Computed values

cubic V2MoCr [F-43m]
functional: PBEsol+SOC
electronic DOS in a window of about ±0.2 eV centered on the Fermi energy: 0.913 states/eV per atom

Ta2Nb7 [C2/m], -1% biaxial strain in the (100) plane
functional: optB88-vdW
calculated energy gap: 0.00 eV

MnPt [P4/mmm]
functional: MS-PBEl
cell volume per atom: 14.4 Å³ per atom
observed: volume = 14.66 Å³/atom (diffraction)

hexagonal VIrRh [P63/mmc]
functional: r²SCAN
lowest optical-branch frequency at the BZ center (negative for an imaginary mode): 112.8 cm^-1

trigonal Mg2Zn2S3Se [P3m1], on the lattice of Cd2Zn2S3Se
functional: MS1
calculated energy gap: 2.54 eV

wurtzite AlN, -0.75% biaxial strain in the (11-20) plane
functional: MEAM (force field)
E(ε) − E(0): 0.987 meV/atom
mean in-plane stress (negative in compression): -1.712 GPa

monoclinic Nb2Ta3 [C2/m]
functional: r²SCAN
remark: without LO-TO splitting
highest optical phonon frequency at Γ: 179 cm^-1

monoclinic KNaTl2Cl4 [P2/m]
functional: GGA-PBEsol
calculated energy gap: 3.17 eV

tetragonal W2Co6AlCu3 [I4mm]
functional: GGA-PBEsol
density: 11.21 g/cm³
average nearest-neighbor distance: 2.471 Å
lattice parameter along the a axis: 3.755 Å
length of lattice vector c: 19.74 Å
average nearest-neighbor distance around Al (CN = 8): 2.470 Å
average nearest-neighbor distance around Cu (CN = 8): 2.460 Å

cubic Mg3NiO4 [Pm-3m], -3% uniaxial strain along [110]
functional: PBEsol+SOC
net spin moment: 0.00 μB/atom

orthorhombic TiVMoCo [Imm2]
functional: HSE06
electronic DOS in a window of about ±0.4 eV centered on the Fermi energy: 0.397 states/eV per atom

tetragonal CsBaBr3 [I4/mcm]
functional: r²SCAN
electron band mass: 0.40 m₀